| crystal | space group | system | functional | remark | result | experimental value |
|---|---|---|---|---|---|---|
| stannite Cu2ZnSnS4 | - | neutral Zn-on-Sn antisite (Zn_Sn), supercell size: 32 atoms, reference: pure elements | GGA-PBEsol | doubtful: it includes the strain energy of another functional's geometry | formation enthalpy 0.3 eV | - |
| La4S5O(010) | Cm | thickness t = 8.6 Å | GGA-PBE | - | E_vac − E_VBM 4.5 eV | - |
| PtNiGeSi | P21/m | neutral Ge-on-Pt antisite (Ge_Pt), calculated in a cell of 32 atoms | r2SCAN+rVV10 | - | density of states N(E) averaged over approximately EF ± 0.4 eV 0.361 states/eV per atom | - |
| Sb2SSeTe | R3m | sheet, 2 layers | r2SCAN+D3(BJ) | - | mean nearest-neighbour distance 2.854 Å; distance between the outermost atomic planes 16.60 Å; average spacing between adjacent layers 9.772 Å | - |
| LiHS | Pmc21 | neutral vacancy on the H sublattice (V_H) (site 2 of 2), calculated in a cell of 24 atoms | GGA-PBEsol | - | average outward breathing displacement of the defect's nearest neighbours 0.443 Å; largest host-atom relaxation distance 0.443 Å | - |
| delta-AuSn | P63/mmc | - | GGA-PBE | - | cell volume per atom 24 Å3/atom | volume 22.35 Å³/atom (diffraction) |
| In2Ga2S3Se | Pm | substitutional Pb on the In site (Pb_In) (next to 1 Ga, 2 S and 1 Se), 1 of 8 replaced | HSEsol | doubtful: the k-mesh, or the interpolation on it, may be too coarse | theoretical E_LUMO − E_HOMO 0.000 eV; net μ_spin per cell 0.000 μ_B; largest atomic spin magnetic moment 0.000 μ_B | - |
| ScAlO3 | C2/m | - | MACE-MPA-0 (machine-learned potential) | - | formation energy per atom -3.3 eV/atom | - |
| LaY | R3m | (11-20) surface, 7.4 Å film | GGA-PBE | - | density of states N(E) averaged over approximately EF ± 0.2 eV 1.674 states/eV per atom | - |
| GaAlAsSb | P3m1 | Cd substituting for Al, 1 in 9 | GGA-PBE | doubtful | net μ_spin per cell 0.167 μ_B; largest atomic spin magnetic moment 0.012 μ_B | - |
| ZnSnAs2 | P3m1 | neutral vacancy on the Zn sublattice (V_Zn), calculated in a cell of 36 atoms | GGA-PBE | - | average outward breathing displacement of the defect's nearest neighbours -0.169 Å; largest host-atom relaxation distance 0.169 Å | - |
| In3Ga2P3As2(11-20) | R3m | thickness t = 8.2 Å | r²SCAN | - | theoretical Eg 1.5 eV | - |
| MgZn2-type ZrRe2 | - | - | GGA-PBEsol | - | formation energy per atom -0.3 eV/atom | - |
| BaTl2 | P63/mmc | - | PET-OMat-S (machine-learned potential) | - | cell volume per atom 36 Å3/atom | - |
| YSc2InN4 | I-4m2 | substitutional Pb on the Sc site (Pb_Sc) (site 2 of 2), 1 of 8 replaced | GGA-PBE | - | substitutional energy 6.6 eV | - |
| LiSbO3 | R-3 | - | HSE | - | theoretical Eg 4.8 eV | - |
| Li5NCl2(11-20) | R-3m | thickness t = 9.0 Å | r²SCAN | - | mean nearest-neighbour distance 2.118 Å; height difference between the highest and lowest nuclei in the film 7.474 Å; shortest interatomic distance 1.865 Å | - |
| Sb3AlGa2P2As4 | Cm | - | rev-vdW-DF2 | - | theoretical Eg 0.0 eV | - |
| Li3Mg2(001) | C2/m | thickness t = 8.9 Å | GGA-PBE | - | mean nearest-neighbour distance 2.870 Å; height difference between the highest and lowest nuclei in the film 7.954 Å; shortest interatomic distance 2.732 Å | - |
| NbMo2 | P-3m1 | substitutional Ta on the Nb site (Ta_Nb), x_Ta = 25% | r²SCAN | - | density of states N(E) averaged over approximately EF ± 0.4 eV 0.544 states/eV per atom | - |
| NbWS4 | Cm | sheet, 1 layer | PBE+D3(BJ) | - | mean nearest-neighbour distance 2.423 Å; distance between the outermost atomic planes 3.159 Å; cell length a 3.241 Å; length of lattice vector b 5.625 Å | - |
| Ge3N4 | I-43d | substitutional O on the N site (O_N), 1 of 16 replaced | SevenNet-0 (machine-learned potential) | - | substitutional energy -1.7 eV | - |
| In3GaGeTe5 | C2 | Bi substituting for Te (site 5 of 5), 1 in 15 | PET-MAD-S 1.6 (machine-learned potential) | - | substitutional energy 0.7 eV | - |
| In3P2As | Cm | - | MACE-MPA-0 (machine-learned potential) | - | cell volume per atom 28 Å3/atom | - |